DFT results

orthorhombic W-Mo-Co-Al compound WMoCo2Al4 [Pmm2] by DFT-PBE (remark: not the ground state) -> ρ 7.531 g/cm³, avg. NN distance rNN 2.588 Å, a 3.504 Å, lattice constant b 3.862 Å, unit-cell edge length c 8.237 Å, ⟨d⟩ from the W site to its 12 NNs 2.766 Å
Hf4GaN3 [P63/mmc] by LAK (remark: doubtful: it includes the strain energy of another functional's geometry) -> ΔHf -1.5 eV per atom
Pb3SiGe4 [P-43m] by DFT (LDA) -> N(E) within ~0.2 eV of EF 0.120 states/eV per atom
trigonal Ti-Co-Cu-Sn compound Ti2CoCuSn2 [P3m1] by DFT-PBEsol -> ρ 7.683 g/cm³, avg. NN distance rNN 2.552 Å, a 4.213 Å, unit-cell edge length c 6.406 Å, first-shell ⟨d⟩ at the Ti site 2.911 Å
Heusler InNi2Mg, biaxially strained by -0.75% in the (001) plane by DFT-PBE -> average volume per atom 15 Å3/atom
monoclinic B2NAs [Pm], [001]–[010] shear strain: +1.5% by PET-MAD-S 1.6 (machine-learned potential) (remark: doubtful: it relaxed to a cell whose proportions differ from the given one's by over 8%) -> strain energy per atom 1.310 meV/atom, shearing stress (τ) 2.612 GPa
rhombohedral ordered Hg0.8Zn0.2Se [R3m], biaxially strained by +1% in the (0001) plane by DFT-PBEsol -> a 4.312 Å, unit-cell edge length c 52.10 Å, ρ 7.498 g/cm³, avg. NN distance rNN 2.600 Å, minimum first-shell coordination distance d_min of Zn 2.442 Å, largest Zn–ligand distance in the first coordination shell 2.568 Å
spinel In2CdO4 by DFT-PBEsol -> calculated smallest valence-to-conduction band gap at the same k-point 0.851 eV
SnSe2 (tin selenide), sheet by PBE0@PBE -> CBM depth below vacuum 4.7 eV
cubic AgAl5Te8 (silver aluminum telluride) [F-43m] by PET-MAD-S 1.6 (machine-learned potential) -> polycrystalline P-wave velocity 3.918 km/s, polycrystalline transverse sound velocity 1.922 km/s, θD^el 210.8 K
rhombohedral LaRbAsCl [R3m] by PET-OMAD-S (machine-learned potential) -> polycrystalline shear modulus in the Voigt-Reuss-Hill approximation 15.85 GPa, isotropic Young's modulus in the Voigt–Reuss–Hill (VRH) scheme 40.20 GPa, stiffness matrix element C11 50.33 GPa, stiffness matrix element C12 23.46 GPa, stiffness matrix element C13 15.69 GPa, stiffness matrix element C33 50.16 GPa
trigonal Ge2SbAsTe5 [P3m1], biaxially strained by +1.5% in the (0001) plane, cell otherwise fixed by HSE06@PBE -> calculated bandgap energy 0.4 eV
trigonal Ge2Sb2Te5, in the Ge2Bi2Te5 lattice by HSE06@PBE -> calculated smallest valence-to-conduction band gap at the same k-point 0.827 eV [lab value: unstrained Ge2Sb2Te5 (hexagonal, P-3m1): optical gap = 0.5 eV]
KTlBr2 [P-3m1] by DFT-r2SCAN -> average volume per atom 37 Å3/atom
Ru2Ir [P-3m1] by LAK -> N(E) within ~0.2 eV of EF 0.920 states/eV per atom, mean Fermi velocity ⟨vF⟩ 6.113 10⁵ m/s
thortveitite-type Lu2Si2O7, biaxially strained by +2% in the (001) plane by optB88-vdW -> average volume per atom 13 Å3/atom [lab value: unstrained Lu2Si2O7 (C2/m): volume = 12.51 Å³/atom (293 K, diffraction)]
Sn2Ge3S2Te3 [Cm], -1.6% uniaxial strain along [010] by DFT-r2SCAN -> strain energy per atom 1.259 meV/atom, longitudinal stress in uniaxial tension (+) or compression (−) -0.905 GPa
tetragonal Ni-Cu-Al compound Ni2Cu3Al5 [P4/mmm], [001]–[100] shear strain: +3% by DFT-PBE -> avg. NN distance rNN 2.512 Å, minimum first-shell coordination distance d_min of Al 2.480 Å, largest Al–ligand distance in the first coordination shell 3.080 Å
tetragonal NbAs (niobium arsenide) [I41md], uniaxially strained by +1.2% along [001] by SevenNet-l3i5 (machine-learned potential) (remark: without LO-TO splitting) -> highest phonon wavenumber at q = 0 (without LO–TO splitting) 243 1/cm [lab value: unstrained NbAs (non-centrosymmetric body-centred tetragonal (NbAs type), I41md): highest zone-centre phonon = 268.2 cm⁻¹ (single crystal, 300 K, polarized micro-Raman)]
LiZnP [F-43m], +1% uniaxial strain along [001] by DFT-PBEsol -> lowest optical-branch frequency at the BZ center (negative for an imaginary mode) 234.1 1/cm, direction-averaged optical dielectric constant 10.02, directionally averaged long-wavelength refractive index 3.166
tetragonal Sr2HfSnO6 (strontium hafnium tin oxide) [P4/mmm] by DFT (LDA) -> calculated bandgap energy 3.0 eV
In3AlP2As2 [Cm], +2% biaxial strain in the (001) plane by DFT-r2SCAN -> hole effective mass (harmonic mean over directions) 0.163 m0
SnSi7Ge8 [Cm] by DFT (LDA) -> calculated smallest valence-to-conduction band gap at the same k-point 0.309 eV
orthorhombic SrTiO3 (strontium titanium oxide) [Amm2] by HSEsol -> calculated bandgap energy 3.3 eV [lab value: SrTiO3 (Pm-3m): band gap = 3.2 eV (powder, photoelectrochemical photocurrent spectrum)]